Calculated properties

In3Rh4Hf (I4/mmm); DFT-r2SCAN; plasma frequency 4.17 eV; rms Fermi velocity 5.51 ×10⁵ m/s; resistivity times mean free path 16.3 ×10⁻¹⁶ Ω m²; lowest plasma frequency 3.38 eV; highest plasma frequency 5.42 eV; resistivity times mean free path along best axis 8.94 ×10⁻¹⁶ Ω m²
TaSc2Ba3O9 (P-3m1); DFT-HSE06; calculated band gap 0.0 eV
In4Ni3 (C2/m); DFT-r2SCAN; states at the Fermi level 0.48 per eV per atom
CrFeCoAl (F-43m); DFT-r2SCAN; magnetic moment 0.5 μB/atom [measured: CrFeCoAl (alloy, Pm-3m): saturation moment per atom = 0.5 μB (SQUID magnetometry at 8 K)]
AuNiV2 (P4/mmm); DFT-r2SCAN (remark: metallic, and in good metals electrons carry most of the heat); bulk over shear modulus 2.34; longitudinal sound speed 4.85 km/s; transverse sound speed 2.53 km/s; mean sound speed 2.83 km/s; Debye temperature 353 K; minimum lattice thermal conductivity 0.97 W/(m K)
RuScAs (Ima2); DFT-r2SCAN; formation energy -1.1 eV/atom
AlInZr4N2 (P-6m2); DFT-r2SCAN; quadrupole coupling size (Al) 17.5 MHz; highest NQR line (Al) 5.24 MHz; field gradient Vzz (N) -0.15 ×10²¹ V/m²; field gradient's asymmetry (N) 0.00; quadrupole coupling size (N) 0.076 MHz; highest NQR line (N) 0.057 MHz
MnNaBr3 (R-3); DFT-HSE06; calculated least direct gap 4.76 eV
Ca2NiFeN2 (Pmmm); DFT-HSE06; calculated least direct gap 0.08 eV
C6H12N2O4 (P21); r2SCAN+rVV10; calculated band gap 5.0 eV
YAcUO6 (P-31c); r2SCAN shifted to the HSE06 gap; onset of direct absorption at 1 per μm 4.27 eV; calculated onset above band gap 0.25 eV; onset of direct absorption at 10 per μm 4.96 eV; direct absorption at 589 nm 0.00 per μm; efficiency of an ideal solar cell 0.5 μm thick by direct absorption 0.0 %
Ag2CuHgCl6 (P1); r2SCAN+rVV10 shifted to the HSE06 gap; refractive index at 589 nm (at 59° from c) 2.15; refractive index at 589 nm (at 51° from b) 2.46; refractive index at 589 nm (at 32° from a) 2.80
NpNa2Rb3F9 (P-3m1); DFT-r2SCAN; formation energy -3.3 eV/atom
PuK2Br6 (C2/m); r2SCAN+rVV10; magnetic moment 0.4 μB/atom
La2RhIrSn4 (Amm2); DFT-r2SCAN; states at the Fermi level per eV per atom of its element (La 5d) 0.54; states at the Fermi level per eV per atom of its element (La 4f) 0.086; states at the Fermi level per eV per atom of its element (Rh 4d) 0.40; states at the Fermi level per eV per atom of its element (Ir 5d) 0.43; states at the Fermi level per eV per atom of its element (Sn 5s) 0.041; states at the Fermi level per eV per atom of its element (Sn 5p) 0.26
GeV4S8 (F-43m); DFT-HSE06; calculated least direct gap 1.04 eV [measured: band gap = 0.35 eV (cubic lacunar spinel, single crystal, 300 K, infrared reflectivity)]
La21Fe8Sn7C12 (Fm-3m); DFT-r2SCAN; log moment slope with log volume 1.83; hydrostatic bulk modulus 62.8 GPa
antimony trichloride difluoride (I-4); r2SCAN+rVV10; electron mass (in the ab plane) 0.98 m_e; electron mass (along c) 0.53 m_e
AuCu2Pd5 (I4/mmm); DFT-r2SCAN; mean interband ε2 from 800 to 2500 nm 33
Sn2Ni8Sb (Immm); DFT-r2SCAN; electrons per atom (filled shells, Sb 5s) 1.6; band centre from the Fermi level (filled shells, Sb 5s) -11.17 eV; electrons per atom (filled shells, Sb 5p) 3.6; band centre from the Fermi level (filled shells, Sb 5p) -5.30 eV
InScAg2O4 (P-3m1); DFT-r2SCAN; electrons per atom (filled shells, Ag 4d) 9.7; band centre from the valence band top (filled shells, Ag 4d) -2.81 eV; electrons per atom (filled shells, Sc 3d) 1.2; band centre from the valence band top (filled shells, Sc 3d) -3.28 eV; electrons per atom (filled shells, In 5s) 0.5; band centre from the valence band top (filled shells, In 5s) -5.55 eV
CuHfAs2 (P4/nmm); DFT-r2SCAN; wavelength (dip in reflectance) 410 nm; reflectance (dip in reflectance) 44 %
Fe2B7 (Pbam); DFT-r2SCAN; mean Bader basin volume (Fe) 8.4 Å³; mean Bader basin volume (B) 6.8 Å³
Au3Sb (Pnma); DFT-r2SCAN; electrons per atom (filled shells, Au 5d) 9.7; band centre from the Fermi level (filled shells, Au 5d) -4.57 eV; electrons per atom (filled shells, Sb 5s) 1.9; band centre from the Fermi level (filled shells, Sb 5s) -9.47 eV; electrons per atom (filled shells, Sb 5p) 3.4; band centre from the Fermi level (filled shells, Sb 5p) -3.90 eV